{"compound": "LuIn2Ga2N5", "space_group": "#44", "method": "BEEF-vdW", "cell volume per atom [Å³ per atom]": 14.6}
{"compound": "TaZr2CN2", "space_group": "#44", "method": "PET-OMAD-S (machine-learned potential)", "Voigt–Reuss–Hill shear modulus [GPa]": 139.9, "E_Hill [GPa]": 355.4, "νH": 0.270, "polycrystalline longitudinal sound velocity [km/s]": 6.781, "aggregate shear-wave velocity VS [km/s]": 3.804, "Debye temperature (elastic) [K]": 557.6}
{"compound": "ordered Hf0.5Zr0.5Se1.5Te0.5", "space_group": "#156", "method": "r²SCAN+rVV10", "lowest zone-centre optic mode frequency (negative when imaginary) [cm-1]": 21.92}
{"compound": "CoPdNi2", "space_group": "R3m", "method": "PET-OMat-S (machine-learned potential)", "B0 [GPa]": 188}
{"compound": "ZrPd2Ag", "space_group": "#139", "method": "EAM (force field)", "cell volume per atom [Å³ per atom]": 17.5}
{"compound": "MgMo2O4", "space_group": "#227", "system": "at p = 6 GPa", "method": "r2SCAN", "cell volume per atom [Å³ per atom]": 10.8}
{"compound": "AuGa2", "space_group": "#72", "method": "HSE06", "cell volume per atom [Å³ per atom]": 18.0, "experiment": "AuGa2 (Fm-3m): volume 18.57 Å³/atom (diffraction)"}
{"compound": "PrFeSi", "space_group": "P4/nmm", "method": "PBEsol+DMFT", "largest paramagnetic-state d-shell local moment at long times [μB]": 0.295, "instantaneous d-shell moment (maximum over sites) [μB]": 1.716, "ratio of the quasiparticle effective mass to the band mass": 1.267}
{"compound": "LaLi4In", "space_group": "Cmmm", "method": "PBEsol", "cell volume per atom [Å³ per atom]": 21.8}
{"compound": "MgLu3O", "space_group": "#47", "method": "HSE06", "Debye temperature (elastic) [K]": 249.8}
{"compound": "paramontroseite VO2", "system": "under biaxial strain of +2.4% in the (010) plane", "method": "SevenNet-0 (machine-learned potential)", "remark": "without LO-TO splitting", "maximum zone-center phonon frequency (no LO-TO splitting) [cm-1]": 634, "experiment": "unstrained VO2 (low-temperature phase, P21/c): highest zone-centre phonon 710 cm⁻¹ (infrared-active, E perpendicular to a_m, infrared spectroscopy)"}
{"compound": "YCoRuP2", "space_group": "F222", "method": "PBEsol", "cell volume per atom [Å³ per atom]": 14.2}
{"compound": "AlBN2", "space_group": "#160", "system": "at p = 1.5 GPa", "method": "SevenNet-l3i5 (machine-learned potential)", "cell volume per atom [Å³ per atom]": 8.3}
{"compound": "CaPbSe2", "space_group": "#123", "method": "r2SCAN", "density [g cm⁻³]": 6.016, "average nearest-neighbor distance [Å]": 3.033, "unit-cell edge length a [Å]": 4.294, "cell parameter along the c axis [Å]": 6.066, "mean distance d_avg of the 6 nearest atoms from the Ca site [Å]": 3.035}
{"compound": "NiAu4Cu2", "space_group": "#139", "method": "PBEsol", "remark": "without LO-TO splitting", "maximum zone-center phonon frequency (no LO-TO splitting) [cm-1]": 240}
{"compound": "CaSnO3", "space_group": "#74", "method": "PET-OMat-S (machine-learned potential)", "cell volume per atom [Å³ per atom]": 13.0, "experiment": "CaSnO3 (Pm-3m): volume 10.97 Å³/atom (diffraction)"}